With DFT-r2SCAN, we obtain for RuCo2W (Cmcm, #63) a largest atomic magnetic moment of 1.15 μ_B, a saturation magnetisation μ_0M_s of 0.00 T, an abs(P(E_F)) of 0.00 % and an energetic preference for ferromagnetism over the lowest-lying alternative ordering of -39 meV per magnetic atom.
With DFT-r2SCAN, we obtain for ordered Ba0.5Ca0.5O2 (P4/mbm, #127) a net spin moment of 0.0 μB/atom.
Calculations on the Bi3OTe3 (0001) surface (P63/m, #176) with r²SCAN+rVV10 yield a surface energy of 0.3 J/m2.
Calculations on ZnAg3O4 (R-3m, #166) with r²SCAN+rVV10 yield an E_form of -0.4 eV atom⁻¹.
With r²SCAN+rVV10, we obtain for HfAg3F7 (Cm, #8) an E_form of -2.5 eV atom⁻¹.
Calculations on Mo3C (P4/nmm, #129) with DFT-PBEsol yield a shear modulus of 156 GPa and a Young's modulus E of 400 GPa.
Calculations on K2GeAs2 (Ibam, #72) with DFT-HSE06 yield a computed E_g of 1.5 eV.
With r²SCAN+rVV10, we obtain for Mn2Zn13Hg16Li4Se32 (Cmm2, #35) a compression modulus of 55 GPa.
Experimentally, In2O3 (R-3c) has a volume of 12.61 Å³/atom (diffraction). Calculations on Rh2O3(II)-type In2O3 with r²SCAN+rVV10 yield a volume per atom of 12 A^3/atom.
When Cu3As (phase not stated) is measured, the formation enthalpy is -0.0303 eV/atom (298 K). Calculations on Cu3As (P63cm) with DFT-r2SCAN yield an E_form of 0.1 eV atom⁻¹.
Calculations on AgCo7Au8O16 (P-3m1) with r²SCAN+U yield a compression modulus of 186 GPa.
Calculations on In2Hg4Sr (I4/mmm, #139) with DFT-r2SCAN yield a net spin moment of 0.0 μB/atom.